DFT results

Crystal & Symmetry & Case & Theory & Remark & Result & measured \\
\hline
InAlN$_2$ & P3m1, #156 & neutral vacancy on the Al sublattice (site 1 of 3), relative to the pure elements, supercell of 36 atoms & PBE & - & ΔE$_f$ 8.29 eV & - \\
TiMo$_3$C$_2$Si$_2$ & P3m1, #156 & Fe replacing Mo (site 2 of 3), Fe doping level: 8.33% & PBEsol & - & electronic density of states near the Fermi level (within about 0.4 eV) 0.529 states/eV per atom; spin polarisation of the electronic states near the Fermi level -1.87 %; total spin moment per cell 1.27 μB; maximum local spin moment 0.973 μB & - \\
BaSrHfTiO$_6$ & Pmmm, #47 & - & RPBE & doubtful: it includes the strain energy of another functional's geometry & ΔE$_f$ -2.98 eV per atom & - \\
MgAg$_5$Cd$_4$ & P4/mmm, #123 & Pd replacing Ag (site 2 of 3), Pd doping level: 20% & PBE & - & electronic density of states near the Fermi level (within about 0.4 eV) 0.285 states/eV per atom & - \\
Cd$_2$HgZnS$_4$ & Amm2, #38 & - & Stillinger-Weber (force field) & - & speed of sound (shear waves, polycrystal) 2.456 km/s; θ$_D$ from the mean sound velocity 284.3 K & - \\
MnFe$_2$NiB$_2$ & Fmm2, #42 & Cu replacing Ni, 1-in-6 replacement & r2SCAN & - & electronic density of states near the Fermi level (within about 0.4 eV) 0.468 states/eV per atom; spin polarisation of the electronic states near the Fermi level -24.73 %; total spin moment per cell 46.64 μB; maximum local spin moment 2.900 μB & - \\
quartz (SiO$_2$) & P3$_2$21, #154 & (0001)-oriented surface, 9.1 Å thick film & PBEsol & - & γ$_{surf}$ 2.40 J/m2 & SiO2 (quartz, P3121): mean surface energy = 0.78 J/m² (powder) \\
Ba$_2$ZrTiO$_6$ & Pmm2, #25 & neutral vacancy on the Ti sublattice, relative to the pure elements, supercell of 40 atoms & MACE-MPA-0+D3(BJ) (machine-learned potential) & - & ΔE$_f$ 13.83 eV & - \\
InGa$_3$Se$_2$S$_2$ & P3m1, #156 & P replacing Se (site 2 of 2), 1-in-8 replacement & LDA & doubtful & total spin moment per cell 0.002 μB; maximum local spin moment 0.000 μB & - \\
PtNiSi$_2$ & P4mm, #99 & (110)-oriented surface, 4.6 Å thick film & revPBE & - & workfunction 4.67 eV & - \\
YB$_2$C$_2$ & P4/mbm, #127 & (101)-oriented surface, 8.8 Å thick film & r2SCAN & - & calculated band-gap energy 0.00 eV & bulk YB2C2 (P4/mbm): band gap = 0 eV (a metal, no gap) \\
Na2NiO2 & Immm & neutral Ni vacancy, 35-atom cell, from the pure elements & PBEsol & - & ΔE$_f$ 2.38 eV & - \\
PdNiGe & P4/nmm, #129 & - & PBE & - & mean atomic volume 13.9 Å^3/atom & - \\
PbSiGe2 & Pmn21 & Bi substituting for Pb, 12.5% Bi & r2SCAN & - & electronic density of states near the Fermi level (within about 0.4 eV) 0.165 states/eV per atom & - \\
In$_2$B$_2$AsP$_3$ & Pm, #6 & Ge replacing In (next to 1 As and 3 P), 1-in-8 replacement & PET-MAD-S 1.6 (machine-learned potential) & - & ΔE$_{sub}$ -0.31 eV & - \\
monoclinic HfO$_2$ & P2$_1$/c, #14 & neutral vacancy on the O sublattice (3-fold site), 24-atom supercell, O-rich conditions & PBE & doubtful & ΔE$_f$ 6.49 eV & - \\